First-principles data

[r2SCAN meta-GGA] Hf2Zr2Mo3Mn5 (P-6m2): V/N = 17.0 Å3/atom
[r2SCAN meta-GGA] LiGaTe2 (P4_12_12): V/N = 31.4 Å3/atom
[r2SCAN+rVV10] Mn3HTe2Br (P222_1): V/N = 23.9 Å3/atom
[HSE06 hybrid DFT] NiTeO4 (P2_1/c): V/N = 10.9 Å3/atom
[r2SCAN meta-GGA] YCo3Ag3 (Cmcm): V/N = 16.2 Å3/atom
[r2SCAN meta-GGA] Y3NiHfN5 (P-1): V/N = 12.7 Å3/atom
[r2SCAN meta-GGA] TiO2 (C2/c): V/N = 14.0 Å3/atom [expt.: TiO2 (P42/mnm): volume = 10.41 Å³/atom (diffraction)]
[r2SCAN+rVV10] NiPtS2 (P4_1): V/N = 15.7 Å3/atom
[r2SCAN meta-GGA] Hf3TiN5 (Cm): V/N = 12.2 Å3/atom
[r2SCAN meta-GGA] Mg2Ga2O5 (P21/m): V/N = 10.0 Å3/atom
[r2SCAN+U] CoAlO3 (C2/m), non-spin-polarized: V/N = 9.1 Å3/atom
[r2SCAN+rVV10] Nb3P4 (Cm): V/N = 15.9 Å3/atom
[r2SCAN meta-GGA] CuZnGaS3 (C222_1): V/N = 18.9 Å3/atom
[r2SCAN+rVV10] SbSe2 (C2/m), non-spin-polarized: V/N = 26.7 Å3/atom
[r2SCAN meta-GGA] Zn4CO (P1): V/N = 13.3 Å3/atom
[r2SCAN meta-GGA] CaYMnFeC4 (Pmm2): V/N = 12.7 Å3/atom